First-principles data

Q: What does r2SCAN meta-GGA give for the (100) surface of HfIrPt (Pnma)?
A: The vacuum work function is 4.18 eV.

Task: estimate the r2SCAN+rVV10 result for tetragonal caesium azide.
Answer: total magnetic moment per atom 0.00 Bohr magnetons per atom

Q: What does r2SCAN+rVV10 give for the (11-20) surface of LaTa3B2 (P6/mmm)?
A: The E_surf is 2.42 J m-2.

Q: What does HSE06 hybrid DFT give for LiNaO4Sc2 (R-3m)?
A: The calculated minimum direct band gap is 6.52 eV.

Experimentally, ZnF2 (P42/mnm) has a density of 5 g/cm³ (298 K) and a cohesive energy of 244.8 kcal/mol (experimental atomization energy per formula unit).
Task: estimate the r2SCAN meta-GGA result for ZnF2 (P3121).
Answer: ρ 4.27 g cm⁻³, energy above the convex hull of competing phases 165 meV atom⁻¹ and cohesive energy of the solid 3.50 eV/atom

Q: What does r2SCAN+rVV10 give for BBiSc3 (Pm-3m)?
A: The ΔHf is -0.67 eV/atom.

Task: estimate the r2SCAN+rVV10 result for O5Si2Sr (Pmn21).
Answer: total magnetic moment per atom 0.00 Bohr magnetons per atom

Task: estimate the HSE06 hybrid DFT result for CsI2In (R-3m).
Answer: calculated minimum direct band gap 3.33 eV

Task: estimate the PBEsol ΔSCF, scaled to measurement result for AcF6Y (P-6).
Answer: predicted lowest Ce³⁺ 4f → 5d excitation energy 5.13 eV

In the lab, Cd0.5Zn0.5Se (alloy, F-43m) shows a band gap of 2.1 eV (experimental value quoted from Adachi's 2009 compilation).
Q: What does G0W0 from r2SCAN give for ordered Cd0.5Zn0.5Se (P-4m2) (start: r²SCAN)?
A: The smallest direct quasiparticle gap from G0W0 on top of r2SCAN is 2.12 eV and the difference between the direct and fundamental band gaps (G0W0 from r2SCAN) is 0.00 eV.

Task: estimate the r2SCAN+rVV10 result for Ba2Rh(3 1 1) surface (Fm-3m).
Answer: vacuum work function 2.37 eV

Task: estimate the r2SCAN meta-GGA result for AlN: AlN with 1 C, 1 Sc and 3 H added, and 1 Al removed, structure 201cbb.
Answer: energy referenced to the starting point -0.64 eV

Q: What does r2SCAN+rVV10 give for AsIrSe (P213)?
A: The mean atomic volume is 17.6 Å³ per atom.

Experimentally, Rb2S3Si (C2/m) has a volume of 29.48 Å³/atom (296 K, diffraction).
Task: estimate the r2SCAN+rVV10 result for Rb2S3Si (C2/m).
Answer: mean atomic volume 29.0 Å³ per atom

Task: estimate the r2SCAN+rVV10 result for C2Te2Th2Tl (C2/m).
Answer: mean atomic volume 26.3 Å³ per atom

Task: estimate the DFT (PBE) result for Ac2Ir3Li (R-3m).
Answer: mean atomic volume 20.3 Å³ per atom

Task: estimate the r2SCAN+rVV10 result for AgNa (Fd-3m).
Answer: mean atomic volume 20.3 Å³ per atom

Task: estimate the r2SCAN+rVV10 result for As3CsNiRu2 (Immm).
Answer: energy above the convex hull of competing phases 7 meV atom⁻¹ and DOS at the Fermi level 0.29 per eV per atom

Q: What does r2SCAN+rVV10, harmonic give for Na3ErCl6 (Fddd)?
A: The minimum optical phonon frequency at q = 0 (r2SCAN, imaginary given as negative) is 34 1/cm, the highest optical phonon frequency at the Gamma point calculated with r2SCAN without LO/TO splitting is 267 1/cm, the minimum r2SCAN phonon frequency at cell-doubling zone-boundary points (negative if imaginary) is 21 1/cm, the largest-magnitude imaginary frequency in the r2SCAN phonon spectrum (shown as negative, 0 if none) is 0 1/cm, the highest phonon frequency calculated with r2SCAN is 284 1/cm and the average phonon frequency ⟨ω⟩ calculated with r2SCAN is 153 1/cm.

Q: What does DFT (PBE) give for the (110) surface of BaHg (Pm-3m)?
A: The E_surf is 0.39 J m-2.

Q: What does HSE06 hybrid DFT give for Ce4Li2N4S3 (R3m)?
A: The calculated minimum direct band gap is 2.16 eV.

Task: estimate the r2SCAN meta-GGA result for GaO2Rb (R-3m).
Answer: mean atomic volume 13.1 Å³ per atom

Q: What does r2SCAN meta-GGA give for PPd4PtSn (Pmma)?
A: The total magnetic moment per atom is 0.00 Bohr magnetons per atom.

Task: estimate the r2SCAN meta-GGA result for AcHfN2 (R-3m).
Answer: ΔHf -1.56 eV/atom

Task: estimate the VASP (PBE+U) result for the Ba–O complex in 10-nm-thick Ga21In15N36.
Answer: level position in the gap, Et − E_VBM 0.5556 eV, electron-capture barrier energy 0.514 eV and η_IQE at 1000 A cm⁻² 48.1 %

Task: estimate the r2SCAN meta-GGA result for a neutral Al vacancy in MgAlBO4 (Pnma) (Al-rich).
Answer: E_f 11.23 eV

Experiment gives CsH (Fm-3m) a volume of 32.40 Å³/atom (diffraction).
Q: What does r2SCAN+rVV10 give for caesium hydride (Pm-3m)?
A: The mean atomic volume is 26.6 Å³ per atom.

Q: What does our DFT code (PBEsol) give for Si: silicon with 1 C and 2 N added, and 1 Si removed, structure 59ce4a?
A: The energy referenced to the starting point is -0.57 eV.

Q: What does rev-vdW-DF2 give for Br2CdF2Na2 (I4/mmm)?
A: The mean atomic volume is 21.7 Å³ per atom.

Q: What does r2SCAN+D4 give for yttrium(III) chloride(0 2 1) surface (Cmcm)?
A: The E_surf is 0.18 J m-2.

Q: What does HSE06+D3 give for GaN2Nb (R3m)?
A: The calculated electronic band gap is 0.77 eV.

Q: What does r2SCAN+rVV10 give for Hf2N2Te (Immm)?
A: The ρ is 8.98 g cm⁻³, the energy above the convex hull of competing phases is 13 meV atom⁻¹ and the cohesive energy of the solid is 6.77 eV/atom.